DFT results

Formula  Space group  Case  experimental value  Functional  Remark  Result
Fe-Pt-Ni compound Fe<sub>2</sub>PtNi<sub>5</sub>  #47  (100)-plane biaxial strain: -3.6%  -  DFT-PBEsol  -  volume 10.9 Å³/atom
La3Cr5PbO14  P321  -  -  PBE+U  -  a 8.168 Å; c 5.547 Å
antiperovskite SnSr<sub>3</sub>O  -  -  -  PBE+D3(BJ)  -  volume 26.9 Å³/atom
In<sub>3</sub>O<sub>4</sub>Cl  #123  constrained to the Y<sub>3</sub>O<sub>4</sub>Cl lattice  -  DFT-PBE  doubtful  average DOS within approximately ±0.2 eV of the Fermi level 0.036 states/eV per atom
KCsHCl  #99  uniaxial strain ε = +1.2% along [001]  -  DFT-PBEsol  doubtful  hole effective mass (harmonic mean over directions) 1.097 m_0
tin vanadium nitride SnVN<sub>2</sub>  #166  constrained to the PbVN<sub>2</sub> lattice  -  DFT-PBEsol  doubtful  average DOS within approximately ±0.2 eV of the Fermi level 0.332 states/eV per atom
ordered MgS<sub>0.875</sub>Se<sub>0.125</sub>  #156  uniaxial strain ε = +0.5% along [0001]  -  DFT-r2SCAN  -  average electron effective mass 0.27 m_0
gallium telluride GaTe  -  freestanding sheet, strained +2% along both in-plane axes  -  DFT (LDA)  -  calculated band gap 1.33 eV
ordered Mg<sub>0.25</sub>Cd<sub>0.5</sub>Zn<sub>0.25</sub>S  #8  -  -  PET-OMat-S (machine-learned potential)  -  G<sub>H</sub> 20.81 GPa; polycrystalline Young's modulus (Hill) 55.58 GPa; ν<sub>H</sub> 0.335; longitudinal sound velocity v<sub>l</sub> (polycrystalline) 4.668 km s⁻¹; polycrystalline shear wave velocity 2.324 km s⁻¹; θ<sub>D</sub> from the mean sound velocity 269.7 K
Ga<sub>2</sub>InPAs<sub>2</sub>  #119  -  -  DFT-PBEsol  -  a 4.037 Å; c 17.29 Å; mass per unit volume 5.126 g/cm3; mean nearest-neighbour (NN) spacing 2.451 Å
indium aluminum nitride In<sub>5</sub>AlN<sub>6</sub>  #156  (0001)-plane biaxial strain: +1.5%  -  DFT-r2SCAN  -  calculated band gap 0.31 eV
RuBr3  -  sheet  -  HSEsol  -  ionization potential 6.47 eV
Ti<sub>2</sub>GeO<sub>6</sub>  #5  -  -  vdW-DF2  -  calculated E<sub>g</sub>^dir 3.414 eV
Ag-Al-Nb-Co compound AgAl<sub>2</sub>NbCo<sub>8</sub>  #156  -  -  DFT-PBEsol  -  net spin moment 0.61 Bohr magnetons per atom
FeTaSe4  -  sheet, +1.2% uniaxial strain along a shortest lattice vector  -  DFT-PBE  -  transverse in-plane strain ε<sub>trans</sub> -0.323 %
antifluorite Cu<sub>2</sub>S  -  -  Cu2S (P43212): volume 15.02 Å³/atom (diffraction)  DFT-r2SCAN  -  volume 14.1 Å³/atom
platinum iridium silicide PtIrSi<sub>2</sub>  #31  (001)-plane biaxial strain: -2%  -  PET-OMat-S (machine-learned potential)  -  E(ε) − E(0) 14.23 meV atom⁻¹; average in-plane stress (tensile positive) -7.770 GPa
ordered MnSe<sub>0.5</sub>Te<sub>0.5</sub>  #21  uniaxial strain ε = -2% along [001]  -  DFT-PBEsol  -  highest spin magnetic moment among all atomic sites 3.854 μ_B; E(ε) − E(0) 0.606 meV atom⁻¹; applied uniaxial stress (σ > 0 for tension) -0.368 GPa
Au-Ag compound AuAg<sub>3</sub>  #65  uniaxial strain ε = +3% along [001]  -  WC  -  average DOS within approximately ±0.2 eV of the Fermi level 0.282 states/eV per atom
AlB<sub>2</sub>N<sub>3</sub>  #194  at 1.5 GPa  -  PBE+D3(BJ)  -  lowest optical phonon frequency at Γ (imaginary shown as negative) -319.1 cm^-1
LaGaO3  P63/mmc  -  -  DFT-PBE  -  formation energy -2.61 eV/atom
lithium manganese oxide Li<sub>4</sub>Mn<sub>3</sub>O<sub>8</sub>  #166  -  -  PBE+U  -  highest spin magnetic moment among all atomic sites 3.120 μ_B
KLaZr2O6  P4/mmm  -  -  DFT (LDA)  doubtful: it includes the strain energy of another functional's geometry  formation energy -3.53 eV/atom
ZnFeAsCl  #8  ε<sub>biax</sub> = +2.4% in the (001) plane, all other strains zero  -  PBE+D3(BJ)  -  highest spin magnetic moment among all atomic sites 3.207 μ_B; E(ε) − E(0) 7.580 meV atom⁻¹; average in-plane stress (tensile positive) 2.304 GPa